At the r2SCAN meta-GGA level, La2Zn3 (Fdd2) shows an imaginary part of the interband dielectric function at 0.5 eV of 96, an imaginary part of the interband dielectric function at 0.75 eV of 74, an imaginary part of the interband dielectric function at 1 eV of 52, an imaginary part of the interband dielectric function at 1.25 eV of 42, an imaginary part of the interband dielectric function at 1.5 eV of 29 and an imaginary part of the interband dielectric function at 2 eV of 20.

According to r2SCAN meta-GGA, cubic lutetium digermanate has an average electron effective mass of 0.34 m_0.

According to r2SCAN meta-GGA, monoclinic potassium magnesium fluoride (K2Mg3F8) (C2/m) has a Mg–F nearest-neighbor distance of 1.97 Å and a K–F nearest-neighbor distance of 2.55 Å.

According to r2SCAN meta-GGA, hexagonal lanthanum iridium silicide (LaIrSi) (P6_3/mmc) has a calculated band gap Eg of 0.00 eV. When LaIrSi (LaIrSi (ZrOS) type, P213) is measured, the band gap is 0 eV (a metal, no gap).

At the r²SCAN+rVV10 level, monoclinic C11H10O5 (P2_1) shows an elastic stiffness C44 of 5.0 GPa, an elastic stiffness C55 of 5.8 GPa, an elastic stiffness C66 of -0.2 GPa, an elastic stiffness C15 of -1.2 GPa, an elastic stiffness C25 of -0.6 GPa and an elastic stiffness C35 of 6.2 GPa.

According to r2SCAN meta-GGA, tetragonal Mg-Hf-Ga compound MgHfGa2 (P4/mmm) has a B0 of 95 GPa.

At the r²SCAN+rVV10 level, cubic magnesium polonide (F-43m) shows an energy offset between the first and second valence bands of 0.00 eV.

At the r2SCAN meta-GGA level, KNaCmTaO5 (P4/nmm) shows a 5d orbital population per Ta atom (occupied states) of 2.5, a centre of gravity of the occupied Ta 5d states with respect to the top of the valence band of -4.46 eV, a 2p orbital population per O atom (occupied states) of 4.9 and a centre of gravity of the occupied O 2p states with respect to the top of the valence band of -3.17 eV.

According to r2SCAN meta-GGA, monoclinic CN5Ti6 (C2/m) (remark: metallic, and in good metals electrons carry most of the heat) has an electronic contribution to the thermal conductivity at 300 K (Wiedemann–Franz law) of 37 W/(m K), a ratio of bulk to shear moduli (K/G) of 1.41, a longitudinal sound velocity of 10.3 km s⁻¹, a vt of 6.20 km s⁻¹, a vm of 6.85 km s⁻¹, a Debye temperature TD of 960 K and a minimum lattice thermal conductivity of 2.8 W/(m K).

At the r²SCAN+rVV10 level, triclinic C9H9NO2 (P-1) shows a volume of 8.7 Å³/atom. Experimentally, it has a volume of 9.20 Å³/atom (150 K, diffraction).

According to r2SCAN meta-GGA, cubic Ti-Au-Sn compound Ti6AuSn (Pm-3) has a B0 of 129 GPa.

At the r2SCAN meta-GGA level, Ir5Zn2GaB2 (P4/mbm) shows a bare intraband plasma frequency ħω_p of 4.60 eV, a minimum principal-axis bare plasma energy ħω_p,min of 3.74 eV, a lowest plasmon energy ħω_pl of 22.22 eV, a solar-weighted absorptance of an optically thick sample of 46 %, a visible light transmittance of a 10 nm film of 31 % and a width of the energy range where the principal components of Re ε differ in sign of 0.00 eV.

At the r²SCAN+rVV10 shifted to the HSE06 gap level, rhombohedral calcium bismuth sulfide (CaBi2S4) (R-3m) shows a RI at 589 nm (polarization ⊥ c) of 3.47 and a RI at 589 nm (along c) of 3.18.

At the r2SCAN meta-GGA level, tetragonal Sc-Cu-Au compound Sc2CuAu3 (P4mm) shows a mean Bader effective charge QB of Sc of 1.67 e, a mean Bader effective charge QB of Cu of -0.30 e and a mean Bader effective charge QB of Au of -1.01 e.

At the r2SCAN meta-GGA level, BaAlGe (P-6m2) shows a 5p orbital population per Ba atom (occupied states) of 6.0, a band center ε_5p − EF of occupied Ba states of -13.84 eV, a 3p orbital population per Al atom (occupied states) of 2.5, a band center ε_3p − EF of occupied Al states of -3.08 eV, a 4s orbital population per Ge atom (occupied states) of 1.3 and a band center ε_4s − EF of occupied Ge states of -9.08 eV.

According to r2SCAN meta-GGA, monoclinic Sc-Rh-Zn compound ScRhZn11 (C2/m) has a heat of formation of -0.24 eV/atom.

At the r2SCAN meta-GGA level, hexagonal Ge2Rh3SiTi3 (P-62m) shows an average Bader volume per Ti atom of 10.3 Å³, an average Bader volume per Rh atom of 18.2 Å³, an average Bader volume per Ge atom of 17.5 Å³ and an average Bader volume per Si atom of 12.2 Å³.

According to r2SCAN meta-GGA, monoclinic F3Ir2O2 (C2/c) has a density of states at the Fermi level with spin-orbit coupling of 0.48 per eV per atom and a binding energy per atom relative to free atoms (SOC included) of 4.34 eV/atom.

At the r²SCAN+rVV10 level, tetragonal cesium potassium sodium telluride (CsKNa2Te2) (P4mm) shows an energy offset between the first and second valence bands of 0.00 eV.

At the r²SCAN+rVV10 level, C12H28O4P2PtS4 (P-1) shows an effective hole mass parallel to a of 4.5 m_0.

At the r²SCAN+rVV10 level, orthorhombic Sr-Ca-Bi compound SrCaBi3 (Pnna) shows a modulus of rigidity of 20.4 GPa, an elastic modulus of 52.6 GPa, a Poisson ratio of 0.29, a crystal density of 7.55 g/cc, a B of 40.7 GPa and a universal elastic anisotropy (AU) of 0.29.

At the r2SCAN meta-GGA level, tetragonal chromium disilicide (I4/mmm) shows an imaginary part of the interband dielectric function at 3 eV of 19 and an imaginary part of the interband dielectric function at 5 eV of 36.

At the r²SCAN+rVV10 level, orthorhombic dipotassium pentaselenide (P2_12_12_1) shows a B0 of 18 GPa.

At the r2SCAN meta-GGA level, orthorhombic hafnium titanium nitride (HfTi4N6) (Cmcm) shows a dip position in the reflection spectrum of 690 nm and a dip reflectivity R_dip of 16 %.

According to r2SCAN meta-GGA, tetragonal rubidium calcium tin oxide (Rb2CaSnO4) (I-4) has an average Bader volume per Rb atom of 26.9 Å³, an average Bader volume per Ca atom of 13.8 Å³, an average Bader volume per Sn atom of 14.4 Å³ and an average Bader volume per O atom of 20.3 Å³.

According to r²SCAN+rVV10, rhombohedral potassium cerium neptunium sulfide (K3CeNp3S8) (R-3m) has a mean Bader effective charge QB of K of 0.82 e, a mean Bader effective charge QB of Ce of 1.90 e, a mean Bader effective charge QB of Np of 1.93 e and a mean Bader effective charge QB of S of -1.27 e.

According to r²SCAN+rVV10, monoclinic C7H10CuF6NS2 (C2/c) has a heat of formation of -0.59 eV/atom.

According to r2SCAN meta-GGA, hexagonal cesium silver oxide (Cs6Ag2O) (P6_3mc) has a N(EF) of 0.49 per eV per atom.

At the r2SCAN meta-GGA level, orthorhombic W-Mn-Co-Ir compound WMnCoIr (Pmmm) shows an absorption cross section per particle volume (C_abs/V) for a small sphere immersed in water, 400 to 700 nm of 7.7 μm²/μm³ and an absorption cross section per particle volume (C_abs/V) for a small sphere immersed in water, 700 to 1350 nm of 3.0 μm²/μm³.

At the r2SCAN meta-GGA level, trigonal barium magnesium tin oxide (Ba3MgSn2O9) (P-3m1) shows a μ0M of 0.11 T and a spin polarisation at the Fermi level of -100 %.

According to r²SCAN+rVV10, trigonal cesium silver technetium chloride (CsAgTcCl6) (P-31c) has a 3p orbital population per Cl atom (occupied states) of 5.5 and a centre of gravity of the occupied Cl 3p states with respect to the top of the valence band of -2.69 eV.

At the r2SCAN meta-GGA level, monoclinic Nb-Fe-Ru compound Nb6FeRu5 (C2/m) shows a volume of 15.6 Å³/atom.